DFT results

AsSe5F (P1) / r2SCAN+D3(BJ) (remark: doubtful) / average high-frequency dielectric constant 7.122 / static refractive index n(0) averaged over directions 2.669
MgZr3N (Pmmm) / PET-OMAD-S (machine-learned potential) / bulk elastic modulus 94 GPa
K2AuH5 (I4mm) / PBEsol+SOC / hole effective mass (harmonic mean over directions) 2.046 m0
CaZn2P2 (P-3m1), +4.5% uniaxial strain along [11-20] / WC / theoretical band gap 0.3 eV
TlScF6 (R-3) / HISS / average volume per atom 18 Å³ per atom
Al4SnSb (P4/mmm) / LDA / average volume per atom 22 Å³ per atom
Ta3Mg (P4/mmm), on the lattice of Ta3In / HSE06 / theoretical band gap 0.0 eV
W2S3O3 (C2/m) / PBEsol / polycrystalline shear wave velocity 2.438 km s⁻¹ / θD from elastic constants 293.5 K
Pb3S2Se (C2/c), -0.8% biaxial strain in the (001) plane / PBEsol / average volume per atom 26 Å³ per atom
Y2ScZn (P4mm) / r2SCAN+SOC / average volume per atom 26 Å³ per atom
HfTiMoPt (P4mm) / r2SCAN+rVV10 / theoretical band gap 0.0 eV
RbKMgH4 (I4mm), at 10 GPa / PBE0 / theoretical smallest direct gap 5.656 eV
CsCdTlCl6 (P312), +1.5% biaxial strain in the (0001) plane / r2SCAN50+SOC / theoretical band gap 6.4 eV
La2NiIr (Cm) / HSE06 / average volume per atom 28 Å³ per atom
AgNbWAl9 (Fmm2) / PBEsol / density 5.549 g cm⁻³ / average nearest-neighbor distance ⟨dNN⟩ 2.707 angstrom / lattice constant a 5.493 angstrom / b-axis lattice constant 8.322 angstrom / c-axis length 16.43 angstrom / avg. NN distance at the Ag site (12 neighbors) 2.820 angstrom
L12 MnNi3 (Pm-3m), +1.6% biaxial strain in the (001) plane / HSE12s (remark: doubtful) / average volume per atom 13 Å³ per atom; vs expt.: unstrained MnNi3 (Pm-3m): volume = 11.60 Å³/atom (diffraction)
Ca2Pd2Cd (Immm) / r2SCAN / ΔEf -0.7 eV per atom
Al2BiSbO8 (Cmmm) / LDA / average volume per atom 10 Å³ per atom
GaAl2As2Sb (I-4m2), +2.25% uniaxial strain along [100] / HSE06 / theoretical smallest direct gap 1.577 eV
CaCo2Si2 (I4/mmm), -2.4% biaxial strain in the (001) plane / BEEF-vdW / DOS within ~0.2 eV of EF 0.418 states/eV per atom / E_strained − E_unstrained 14.04 meV per atom / mean in-plane stress (negative in compression) -6.200 GPa
Li2AgAl (F-43m) / r2SCAN / average volume per atom 15 Å³ per atom; vs expt.: volume = 16.00 Å³/atom (diffraction)
GeS2 (I-42d), -1.2% biaxial strain in the (110) plane / mBJ / theoretical smallest direct gap 3.727 eV
ordered RbAuSe0.5Te0.25S0.25 (Imm2) / HISS / theoretical band gap 2.9 eV
ordered In0.4Ga0.6As (I-4m2) / SevenNet-l3i5 (machine-learned potential) / ΔEf -0.3 eV per atom
Cd3HgZn2Se6 (P1) / CAM-B3LYP / theoretical band gap 3.7 eV
Ba2Bi2O2Te2S (C2/m) / SevenNet-0 (machine-learned potential) / polycrystalline shear modulus in the Voigt-Reuss-Hill approximation 13.64 GPa / VRH Young's modulus 35.97 GPa / maximum zone-centre vibrational frequency of the computational cell 470.1 1/cm / mixing energy relative to Ba2Bi2O2S3 and Ba2Bi2O2Te3 in the C2/m structure -10.84 meV per atom / isotropic Poisson ratio (VRH) 0.318 / longitudinal sound velocity vl (polycrystalline) 2.827 km s⁻¹
Zn2Ga2Sn (P-3m1) / r2SCAN / ΔEf 0.1 eV per atom
Sb2Se2Te (C2/m) / rVV10 / average volume per atom 30 Å³ per atom; vs expt.: Sb2Se2Te (R3m): volume = 28.79 Å³/atom (diffraction)
MoTa2V3C3 (P3m1) / optPBE-vdW / DOS within ~0.2 eV of EF 0.472 states/eV per atom
ZrNiCu (I4mm) / MACE-MPA-0 (machine-learned potential) / elastic stiffness constant C44 55.46 GPa / isotropic Poisson ratio (VRH) 0.301 / longitudinal sound velocity vl (polycrystalline) 5.209 km s⁻¹ / polycrystalline shear wave velocity 2.780 km s⁻¹ / θD from elastic constants 372.4 K
ordered Hf2Zr0.5Ti0.5Sn (I4/mmm) / PBEsol / polycrystalline shear wave velocity 2.049 km s⁻¹ / θD from elastic constants 249.8 K
Ag4SnSb (C2/m) / HSE06 / softest optical mode frequency at q = 0 (negative if unstable) 34.45 1/cm